Calculated properties

At the DFT-LDA level, ZrTiO4 in Cmmm (+3.6% biaxial strain in the (001) plane, other dimensions held) shows a calculated smallest direct gap of 2.167 eV. In experiments on unstrained ZrTiO4 (alloy, Pbcn), the band gap is 3.65 eV (diffuse reflectance at room temperature).

At the GGA-PBEsol level, Pb2SSe in C2/m, no. 12 (+3% (001) biaxial strain) shows a volume of 28 Å³ per atom.

At the r²SCAN level, manganese sulfide in I-4m2, no. 119 shows a net magnetic moment of 0.0 μB per atom.

At the GGA-PBEsol level, Ti3N2O3 in Cm, no. 8 ((010)-plane biaxial strain: +1%, cell clamped out of plane) shows a calculated band gap of 1.5 eV.

At the GGA-PBE level, Al3BN4 in P-43m, no. 215 (remark: without LO-TO splitting) shows a highest zone-center phonon frequency of 752 cm⁻¹.

At the GGA-PBEsol level, Sc2AlN3 (scandium aluminum nitride) in P-3m1, no. 164 ([0001] axis strained uniaxially by +1.6%) (remark: without LO-TO splitting) shows a highest zone-center phonon frequency of 690 cm⁻¹.

At the GGA-PBEsol level, CaHfH6 in R-3m shows a density of states within about 0.2 eV of the Fermi level of 0.053 states/eV per atom.

At the MACE-MPA-0 (machine-learned potential) level, Mn2AlAs3 (manganese aluminum arsenide) in P-6m2, no. 187 (external pressure of 6 GPa) (remark: doubtful: it relaxed to a cell whose proportions differ from the given one's by over 8%) shows a volume of 16 Å³ per atom.

According to GGA-PBEsol, monoclinic silver carbonate has a lowest optical phonon at the zone centre (negative if imaginary) of 17.30 cm⁻¹.

According to GGA-PBE, lead chloride in Fm-3m, no. 225 has a hole mass (harmonic mean over directions) of 1.513 m_e.

According to PBE0, ScInGa2O6 (scandium indium gallium oxide) in R3, no. 146 has a calculated band gap of 5.2 eV.

According to DFT-LDA, NaCl-type scandium arsenide has a density of states at the Fermi level of 0.132 states/eV per atom, a shear modulus (Hill average) of 60.77 GPa, a Young's modulus (Hill average) of 151.5 GPa, an elastic constant C11 of 232.3 GPa, an elastic constant C12 of 33.16 GPa and an elastic constant C44 of 43.16 GPa.

At the PBE+U level, GdFeNi3B (gadolinium iron nickel boride) in P6/mmm, no. 191 shows a net magnetic moment of 0.8 μB per atom.

At the MACE-MPA-0 (machine-learned potential) level, SrRuO3 in I4/mcm (-0.8% biaxial strain in the (100) plane) shows a volume of 12 Å³ per atom. In the lab, unstrained SrRuO3 (Pnma) shows a volume of 12.08 Å³/atom (diffraction).

According to GGA-PBE, intermetallic Fe5Co2 in Fmmm, no. 69 (+2.4% (001) biaxial strain) has a density of states within about 0.2 eV of the Fermi level of 0.798 states/eV per atom, a spin polarisation near the Fermi level of -26.45 %, a largest spin moment on one atom of 2.685 μB, an energy relative to the unstrained cell of 12.35 meV/atom and a mean in-plane stress, positive in tension of 6.876 GPa.

According to GGA-PBEsol, a 2D slab of In2SeS (uniaxial ΔL/L_0 = +1% along the in-plane direction orthogonal to a shortest lattice vector) has a lowest optical phonon at the zone centre (negative if imaginary) of 38.69 cm⁻¹.

At the RPBE level, CaMn2SbBi in P3m1, no. 156 shows a largest spin moment on one atom of 3.465 μB.

At the PBE+D3(BJ) level, Sb2Te3 in C2/c (at 2 GPa) shows a volume of 28 Å³ per atom. As measured, Sb2Te3 (R-3m) at ambient pressure has a volume of 31.24 Å³/atom (diffraction).

According to GGA-PBE, SrCaHfAlO6 in F-43m, no. 216 has a density of states within about 0.2 eV of the Fermi level of 0.457 states/eV per atom.

According to GGA-PBE, Hf3Si3N8 in Imm2, no. 44 has a volume of 12 Å³ per atom.

At the PET-OMAD-S (machine-learned potential) level, IrNiSi2 (iridium nickel silicide) in Pmm2, no. 25 (-1% (001) biaxial strain) shows a volume of 12 Å³ per atom.

At the GGA-PBEsol level, Co2ZnO3 (cobalt zinc oxide) in C2/m, no. 12 (FM state) (remark: doubtful: it includes the strain energy of another functional's geometry) shows a formation energy of -0.8 eV per atom.

At the GGA-PBEsol level, CuAu-ordered InGaSb2 in P-4m2, no. 115 ([110] axis strained uniaxially by +2%) shows a lattice constant a of 4.497 Å, a lattice constant c of 6.284 Å, a density of 5.595 g/cm³, a mean distance to the nearest neighbour of 2.714 Å, a shortest distance from Sb to its first shell of neighbours of 2.683 Å and a longest distance from Sb to its first shell of neighbours of 2.806 Å.

According to GGA-PBE, RuIrSi4 in P4/mmm (+2% biaxial strain in the (110) plane) has a volume of 16 Å³ per atom.